Computed values

r2SCAN and r2SCAN+rVV10 run on Ba2CaSnSe4 (P2/m, No. 10) finished: high-frequency dielectric constant = 6.62, ε_ion = 28.6, optical index n = 2.57, n_max − n_min = 0.104, reflectivity below the band gap = 0.194, electronic polarisability = 38.8 Å³ per formula unit
r2SCAN meta-GGA run on LiGeTaO5 (C2/c, No. 15) (remark: has imaginary modes) finished: high-frequency dielectric constant = 3.69, optical index n = 1.92, n_max − n_min = 0.115, reflectivity below the band gap = 0.100, electronic polarisability = 11.3 Å³ per formula unit, highest polar LO phonon frequency = 917 1/cm
r2SCAN+U and HSE06 run on FeZrF6 (P-1) finished: high-frequency dielectric constant = 2.14, ε_ion = 4.20, optical index n = 1.46, n_max − n_min = 0.016, reflectivity below the band gap = 0.035, electronic polarisability = 8.14 Å³ per formula unit
r2SCAN and r2SCAN+rVV10 run on SrS3 (Aea2) finished: high-frequency dielectric constant = 4.96, ε_ion = 5.73, optical index n = 2.23, n_max − n_min = 0.083, reflectivity below the band gap = 0.145, electronic polarisability = 13.3 Å³ per formula unit
HSE06 hybrid DFT run on Ca3Mn(SO4)2(OH)6·3H2O (P63/mmc) finished: high-frequency dielectric constant = 2.63, optical index n = 1.62, n_max − n_min = 0.025, reflectivity below the band gap = 0.056, electronic polarisability = 28.3 Å³ per formula unit; vs expt.: Ca3Mn(OH)6(SO4)2(H2O)3 (P-62c): refractive index 1.682 (at 589 nm, greatest principal value)
HSE06 hybrid DFT run on MgInTiS4 (Imma, No. 74) finished: high-frequency dielectric constant = 6.00, optical index n = 2.45, n_max − n_min = 0.107, reflectivity below the band gap = 0.177, electronic polarisability = 22.3 Å³ per formula unit
r2SCAN meta-GGA run on Pb2ZrTiO6 (Cm) finished: high-frequency dielectric constant = 5.79, ε_ion = 83.2, optical index n = 2.41, n_max − n_min = 0.137, reflectivity below the band gap = 0.170, electronic polarisability = 20.3 Å³ per formula unit; vs expt.: PbZr0.5Ti0.5O3 (alloy, P4mm): refractive index 2.54 (film, ellipsometry at 633 nm); PbZr0.5Ti0.5O3 (perovskite, P4mm): electronic permittivity 5.64 (film, spectroscopic ellipsometry)
r2SCAN meta-GGA run on SrCaTi2O6 (Cmcm, No. 63) (remark: has imaginary modes) finished: high-frequency dielectric constant = 5.66, optical index n = 2.38, n_max − n_min = 0.031, reflectivity below the band gap = 0.167, electronic polarisability = 16.8 Å³ per formula unit, highest polar LO phonon frequency = 787 1/cm
HSE06 hybrid DFT run on GaAl2N3 (Cc, No. 9) finished: high-frequency dielectric constant = 4.50, optical index n = 2.12, n_max − n_min = 0.002, reflectivity below the band gap = 0.129, electronic polarisability = 8.28 Å³ per formula unit; vs expt.: GaAl2N3 (alloy, P63mc): refractive index 2.174 (film, in the basal plane, prism coupling at 632.8 nm)
r2SCAN meta-GGA run on Bi6TeO12 (R-3, No. 148) finished: high-frequency dielectric constant = 5.47, ε_ion = 20.4, optical index n = 2.34, n_max − n_min = 0.124, reflectivity below the band gap = 0.161, electronic polarisability = 42.5 Å³ per formula unit
r2SCAN and r2SCAN+rVV10 run on K4(CO3)2·3H2O (C2/c, No. 15) finished: high-frequency dielectric constant = 2.29, ε_ion = 4.09, optical index n = 1.51, n_max − n_min = 0.036, reflectivity below the band gap = 0.042, electronic polarisability = 17.3 Å³ per formula unit; vs expt.: refractive index 1.482 (monoclinic, at 589 nm, middle principal value)
HSE06 hybrid DFT run on Mg4MnSe5 (I-4, No. 82) finished: high-frequency dielectric constant = 4.44, optical index n = 2.11, n_max − n_min = 0.000, reflectivity below the band gap = 0.127, electronic polarisability = 32.9 Å³ per formula unit
PBEsol+U run on manganese titanate-I finished: high-frequency dielectric constant = 5.94, ε_ion = 17.3, optical index n = 2.44, n_max − n_min = 0.206, reflectivity below the band gap = 0.175, electronic polarisability = 8.05 Å³ per formula unit; vs expt.: refractive index 2.21 (at 589 nm, least principal value), size of the birefringence 0.27 (pyrophanite, at 589 nm)
HSE06 hybrid DFT run on BiNiF5 (C2/c, No. 15) finished: high-frequency dielectric constant = 2.61, optical index n = 1.61, n_max − n_min = 0.044, reflectivity below the band gap = 0.055, electronic polarisability = 8.87 Å³ per formula unit
r2SCAN and r2SCAN+rVV10 run on Ag2SiTe3 (Cc, No. 9) finished: high-frequency dielectric constant = 10.8, ε_ion = 1.97, optical index n = 3.28, n_max − n_min = 0.252, reflectivity below the band gap = 0.284, electronic polarisability = 32.6 Å³ per formula unit
r2SCAN meta-GGA run on lithium aluminum molybdate (P-1, No. 2) finished: high-frequency dielectric constant = 3.44, ε_ion = 5.51, optical index n = 1.85, n_max − n_min = 0.041, reflectivity below the band gap = 0.089, electronic polarisability = 16.0 Å³ per formula unit
HSE06 hybrid DFT run on CaSbO3 (R3, No. 146) finished: high-frequency dielectric constant = 4.10, optical index n = 2.02, n_max − n_min = 0.187, reflectivity below the band gap = 0.115, electronic polarisability = 8.45 Å³ per formula unit
HSE06 hybrid DFT run on AgAlTeSe (Cc, No. 9) finished: high-frequency dielectric constant = 6.57, optical index n = 2.56, n_max − n_min = 0.055, reflectivity below the band gap = 0.193, electronic polarisability = 16.8 Å³ per formula unit
r2SCAN meta-GGA run on BaGa2Ge2O8 (C2/c, No. 15) finished: high-frequency dielectric constant = 2.89, ε_ion = 5.34, optical index n = 1.70, n_max − n_min = 0.020, reflectivity below the band gap = 0.067, electronic polarisability = 19.0 Å³ per formula unit
r2SCAN meta-GGA run on HPC-bismuth oxide (remark: has imaginary modes) finished: high-frequency dielectric constant = 7.10, optical index n = 2.66, n_max − n_min = 0.021, reflectivity below the band gap = 0.206, electronic polarisability = 12.2 Å³ per formula unit, highest polar LO phonon frequency = 611 1/cm; vs expt.: Bi2O3 (P21/c): refractive index 2.45 (at 589 nm)
r2SCAN and r2SCAN+rVV10 run on Ba4TeSe3 (Pmmm) finished: high-frequency dielectric constant = 4.96, ε_ion = 7.39, optical index n = 2.23, n_max − n_min = 0.004, reflectivity below the band gap = 0.145, electronic polarisability = 41.2 Å³ per formula unit
HSE06 hybrid DFT run on gold(I) sulfide (Pn-3m, No. 224) finished: high-frequency dielectric constant = 6.14, optical index n = 2.48, n_max − n_min = 0.000, reflectivity below the band gap = 0.181, electronic polarisability = 11.1 Å³ per formula unit
HSE06 hybrid DFT run on AuPS2 (Pm, No. 6) finished: high-frequency dielectric constant = 6.54, optical index n = 2.56, n_max − n_min = 0.392, reflectivity below the band gap = 0.192, electronic polarisability = 13.6 Å³ per formula unit
HSE06 hybrid DFT run on SmZnPO (R-3m, No. 166) finished: high-frequency dielectric constant = 7.28, optical index n = 2.70, n_max − n_min = 0.139, reflectivity below the band gap = 0.211, electronic polarisability = 11.1 Å³ per formula unit
r2SCAN meta-GGA run on Al3O3N (Pnma, No. 62) finished: high-frequency dielectric constant = 3.38, ε_ion = 6.41, optical index n = 1.84, n_max − n_min = 0.009, reflectivity below the band gap = 0.087, electronic polarisability = 6.70 Å³ per formula unit
HSE06 hybrid DFT run on Cr2F7 (Imma) finished: high-frequency dielectric constant = 2.45, optical index n = 1.56, n_max − n_min = 0.023, reflectivity below the band gap = 0.048, electronic polarisability = 9.35 Å³ per formula unit
HSE06 hybrid DFT run on MgBe2S3 (Cc) finished: high-frequency dielectric constant = 4.52, optical index n = 2.13, n_max − n_min = 0.006, reflectivity below the band gap = 0.130, electronic polarisability = 13.0 Å³ per formula unit
HSE06 hybrid DFT run on Ca2Ru7O18 (P-1, No. 2) finished: high-frequency dielectric constant = 9.74, optical index n = 3.12, n_max − n_min = 0.195, reflectivity below the band gap = 0.265, electronic polarisability = 55.2 Å³ per formula unit
HSE06 hybrid DFT run on Bi2MgO4 (C2/m) finished: high-frequency dielectric constant = 4.65, optical index n = 2.16, n_max − n_min = 0.323, reflectivity below the band gap = 0.134, electronic polarisability = 13.8 Å³ per formula unit
r2SCAN and HSE06 run on Cu3B7O13Cl (F-43c, No. 219) (remark: has imaginary modes) finished: high-frequency dielectric constant = 3.28, optical index n = 1.81, n_max − n_min = 0.000, reflectivity below the band gap = 0.083, electronic polarisability = 21.9 Å³ per formula unit, highest polar LO phonon frequency = 1284 1/cm
HSE06 hybrid DFT run on FeCrTeO6 (P4_2nm, No. 102) finished: high-frequency dielectric constant = 4.78, optical index n = 2.19, n_max − n_min = 0.161, reflectivity below the band gap = 0.139, electronic polarisability = 12.7 Å³ per formula unit
r2SCAN and r2SCAN+rVV10 run on Cd3PCl3 (P-3m1) finished: high-frequency dielectric constant = 4.47, ε_ion = 6.42, optical index n = 2.11, n_max − n_min = 0.079, reflectivity below the band gap = 0.128, electronic polarisability = 22.9 Å³ per formula unit